Computed values

revPBE+D3 predicts that ZrIrSn in P-62c has a length of lattice vector a of 7.310 Å and a c lattice constant of 7.240 Å. Measurements on it find a = 7.321, c = 7.322 Å (single crystal, single-crystal X-ray diffraction). revTPSS gives 2H-MoSe2 a length of lattice vector a of 3.276 Å and a c lattice constant of 13.463 Å. When MoSe2 (P63/mmc) is measured, a = 3.292, c = 12.936 Å (X-ray diffraction). r²SCAN+D3 predicts that InVO4-III has a length of lattice vector a of 5.741 Å, a lattice parameter b of 8.460 Å and a c lattice constant of 6.617 Å. Experiment gives it a = 5.758, b = 8.53, c = 6.587 Å (powder X-ray diffraction, on the paper's own axes). RPBE predicts that wurtzite-stannite Li2CdGeS4 has a length of lattice vector a of 7.943 Å, a lattice parameter b of 7.026 Å and a c lattice constant of 6.548 Å. Measurements on it find a = 7.737, b = 6.85, c = 6.369 Å (296 K, diffraction, on the paper's own axes). rev-vdW-DF2 predicts that kagome Fe3Sn2 in R-3m has a length of lattice vector a of 5.294 Å and a c lattice constant of 19.612 Å. In the lab, it shows a = 5.34, c = 19.8 Å. rVV10 predicts that cubic CdIn2S4 has a length of lattice vector a of 11.054 Å. Experimentally, it has a = 10.797 Å. r²SCAN+D3 predicts that WOCl4 in I4 (remark: D3 may have made this false) has a length of lattice vector a of 8.488 Å and a c lattice constant of 3.913 Å. Experimentally, it has a = 8.463, c = 3.989 Å (tetragonal, X-ray powder diffraction). revPBE+D3 gives Bi2Ge3O9 in P6_3/m a length of lattice vector a of 7.022 Å and a c lattice constant of 9.980 Å. Measurements on it find a = 7.006, c = 9.786 Å (diffraction). r²SCAN0 predicts that Ba2Cu3O4Cl2 in I4/mmm has a length of lattice vector a of 5.490 Å and a c lattice constant of 13.991 Å. In experiments on it, a = 5.517, c = 13.808 Å (diffraction). B3LYP predicts that lacunar spinel GaNb4S8 has a length of lattice vector a of 10.161 Å. In experiments on it, a = 9.987 Å (50 K, diffraction). MS2 gives Ti3O5(OH)2 in C2/m a length of lattice vector a of 16.123 Å, a lattice parameter b of 3.741 Å, a c lattice constant of 9.419 Å and an angle β between lattice vectors a and c of 98.89 °. B3LYP gives CdP4 in P2_1/c a length of lattice vector a of 5.404 Å, a lattice parameter b of 5.273 Å, a c lattice constant of 7.791 Å and an angle β between lattice vectors a and c of 99.80 °. Experiment gives it a = 5.27, b = 5.19, c = 7.66 Å (X-ray diffraction, on the paper's own axes). HSEsol predicts that EuSe2 in I4/mcm has a length of lattice vector a of 6.317 Å and a c lattice constant of 7.756 Å. Measurements on it find a = 6.396, c = 7.859 Å (tetragonal, single crystal, 273 K, single-crystal X-ray diffraction). MS2 predicts that spinel ZnCr2Se4 has a length of lattice vector a of 10.492 Å. In the lab, it shows a = 10.471 Å (spinel, 4.4 K, neutron powder diffraction). BEEF-vdW gives lacunar spinel AlV4S8 in F-43m a length of lattice vector a of 9.755 Å. When AlV4S8 (F-43m) is measured, a = 9.688 Å (single crystal, single-crystal X-ray diffraction). HSE06+D3 predicts that Ba2GdInTe5 in Cmc2_1 has a length of lattice vector a of 4.493 Å, a lattice parameter b of 19.771 Å and a c lattice constant of 13.918 Å. In experiments on it, a = 4.501 Å (153 K, X-ray diffraction, on the paper's own axes). SCAN predicts that K2AgVS4 in Fddd has a length of lattice vector a of 5.759 Å, a lattice parameter b of 12.947 Å and a c lattice constant of 22.181 Å. When it is measured, a = 5.807, b = 12.939, c = 22.296 Å (diffraction, on the paper's own axes). BLYP gives BaMnF4 in Cmc2_1 a length of lattice vector a of 4.284 Å, a lattice parameter b of 15.619 Å and a c lattice constant of 6.126 Å. Experiment gives it a = 4.22, b = 15.1, c = 6 Å (255 K, diffraction, on the paper's own axes). BEEF-vdW gives CsCl-type TiFe a length of lattice vector a of 2.959 Å. Experiment gives TiFe (Pm-3m) a = 2.978 Å (B2 (CsCl type), composition approximately 50 at.% Fe). LAK predicts that Hg3AsS4Br in P6_3mc has a length of lattice vector a of 7.651 Å and a c lattice constant of 9.714 Å. Measurements on it find a = 7.437, c = 9.347 Å (single crystal, 293 K, single-crystal X-ray diffraction). optB86b-vdW predicts that Cs2HfF6 in P-3m1 has a length of lattice vector a of 6.365 Å and a c lattice constant of 4.967 Å. As measured, Cs2HfF6 (P-3m1) has a = 6.39, c = 5 Å (hexagonal, powder, X-ray diffraction card). r2SCAN meta-GGA predicts that ScOs2 in P63/mmc has a length of lattice vector a of 5.185 Å and a c lattice constant of 8.512 Å. Experimentally, it has a = 5.188, c = 8.505 Å (MgZn2 type (C14)). vdW-DF3-opt2 gives uvarovite (Ca3Cr2Si3O12) a length of lattice vector a of 12.008 Å. Measurements on Ca3Cr2Si3O12 (Ia-3d) find a = 11.97 Å (uvarovite). revPBE+D3 predicts that Ru2MnGe in Fm-3m has a length of lattice vector a of 5.924 Å. In the lab, it shows a = 5.985 Å (powder). HSEsol gives CsCl-type TiOs a length of lattice vector a of 3.052 Å. Measurements on it find a = 3.07 Å (CsCl type). revPBE gives alpha-USi2 a length of lattice vector a of 3.929 Å and a c lattice constant of 14.265 Å. Experimentally, it has a = 3.98 Å (X-ray diffraction). AM05 gives Li2SiO3 in Cmc2_1 a length of lattice vector a of 9.426 Å, a lattice parameter b of 5.415 Å and a c lattice constant of 4.690 Å. When it is measured, a = 9.36, b = 5.395, c = 4.675 Å (diffraction, on the paper's own axes). HSE06 hybrid DFT gives K2EuSiSe5 in P2_1/c a length of lattice vector a of 11.739 Å, a lattice parameter b of 10.014 Å, a c lattice constant of 9.023 Å and an angle β between lattice vectors a and c of 91.58 °. DFT (PBE) predicts that beta-Ga2O3 in C2/m has a length of lattice vector a of 12.464 Å, a lattice parameter b of 3.087 Å, a c lattice constant of 5.882 Å and an angle β between lattice vectors a and c of 103.69 °. When it is measured, a = 4.982, c = 13.433 Å (298 K, on the paper's own axes). B3LYP predicts that LiNb3O8 in P2_1/c has a length of lattice vector a of 7.580 Å, a lattice parameter b of 5.060 Å, a c lattice constant of 15.467 Å and an angle β between lattice vectors a and c of 106.76 °. Experimentally, LiNb3O8 (P21/c) has a = 7.456 Å (powder X-ray diffraction, on the paper's own axes). HSE06+D3 predicts that IrSi3 in P6_3mc has a length of lattice vector a of 4.674 Å and a c lattice constant of 6.168 Å. In the lab, it shows a = 4.35, c = 6.63 Å (hexagonal). r2SCAN meta-GGA gives CoGa3 in P4_2/mnm a length of lattice vector a of 6.179 Å and a c lattice constant of 6.404 Å. Experimentally, CoGa3 (P42/mnm) has a = 6.23, c = 6.431 Å.